Computed values

At the rSCAN level, monoclinic Sn5Ge6C (#6) shows a calculated E_g of 0.0 eV. At the HSE06+D3(BJ) level, orthorhombic CuC2N3 (#63) shows a calculated E_g of 3.4 eV. According to optB88-vdW, orthorhombic Ti2NbMoS8 (titanium niobium molybdenum sulfide) (#25) (-1% uniaxial strain along [100]) has a calculated E_g of 0.0 eV. Experimentally, unstrained LaNbO4 (monoclinic fergusonite, C2/c) has a band gap of 4.35 eV (powder, UV-vis diffuse reflectance). According to HSE06, LaNbO4 (I41/amd) (on the lattice of LuNbO4) has a calculated E_g of 5.8 eV. According to PBEsol, trigonal Na2Ta2Se3S (#156) (+1% biaxial strain in the (0001) plane) has a calculated E_g of 0.4 eV. In experiments on Sb2Te3 (rhombohedral tetradymite-type, R-3m), the band gap is 0.26 eV (4.2 K, tunnelling spectroscopy). At the TASK level, orthorhombic Sb2Te3 (#42) shows a calculated E_g of 0.5 eV. At the MS1 level, orthorhombic C2Cl4N3P (#63) (-0.75% biaxial strain in the (010) plane) shows a calculated E_g of 4.1 eV. At the HSE06 level, TiWPt2Al4 (Pmm2) (-1% biaxial strain in the (001) plane) shows a calculated E_g of 0.0 eV. According to MS-B86bl, rhombohedral CB4Cl6O (#160) has a calculated E_g of 4.5 eV. At the GW (G₀W₀@PBE) level, rhombohedral ZnSiO3 (#155) (-1.5% biaxial strain in the (0001) plane) shows a calculated E_g of 5.8 eV. At the r2SCAN level, rhombohedral PbSrPBr (#160) shows a calculated E_g of 1.7 eV. According to BEEF-vdW, tetragonal Ag-Cu compound AgCu (#123) (+1% uniaxial strain along [100]) has a calculated E_g of 0.0 eV. At the HSE06+D3 level, triclinic C10H6Se2 (#2) (at 0.5 GPa) shows a calculated E_g of 3.0 eV. At the PBEsol level, tetragonal Ti-Mn compound Ti4Mn (#87) shows a calculated E_g of 0.0 eV. At the GAM level, monoclinic Ir-Ag-Cu compound Ir3AgCu4 (#8) shows a calculated E_g of 0.0 eV. According to B3LYP, Cu3TaS3Te (R3m) (-2% uniaxial strain along [1-100]) has a calculated E_g of 2.9 eV.